{"compound": "trigonal SiSSe", "space_group": "P3m1", "system": "two-dimensional crystal, layer count 1", "method": "PBE+D3(BJ)", "cleaving energy [J/m²]": 0.37}
{"compound": "tetragonal GeSi₅N₈", "space_group": "I-4", "system": "neutral nitrogen vacancy (next to 3 Si), 28-atom simulation cell", "method": "DFT-LDA", "remark": "doubtful", "total spin magnetic moment of the cell [Bohr magnetons]": 0.333, "maximum local spin moment [Bohr magnetons]": 0.065}
{"compound": "orthorhombic MgLi₂(100) surface", "space_group": "Cmcm", "system": "7.3 Å thin film", "method": "BLYP", "work function [eV]": 2.41}
{"compound": "CdZnSe2", "space_group": "R3m", "system": "(11-20) surface, 4.1 Å film", "method": "HSE06@PBE", "calculated lowest direct bandgap [eV]": 3.003, "expt.": "bulk CdZnSe2 (alloy, F-43m): band gap 2.1 eV (experimental value quoted from Adachi's 2009 compilation)"}
{"compound": "monoclinic NiIrRu₂Si₈", "space_group": "P2/m", "method": "DFT (PBEsol)", "volume per atom [Å3/atom]": 14.5}
{"compound": "orthorhombic HfSiO₄", "space_group": "Cmmm", "method": "DFT (PBEsol)", "calculated lowest direct bandgap [eV]": 1.850}
{"compound": "hexagonal MoWSe₄", "space_group": "P-6m2", "system": "neutral tungsten-on-molybdenum antisite defect, +0.75% biaxial (0001) strain, 24-atom supercell, elemental reference states", "method": "PBE+D3(BJ)", "E_form [eV]": 0.35}
{"compound": "tetragonal PbS₂", "space_group": "I4/mcm", "system": "neutral sulfur vacancy, 24-atom host supercell, S-rich regime", "method": "PET-OMAD-S (machine-learned potential)", "E_form [eV]": 0.59}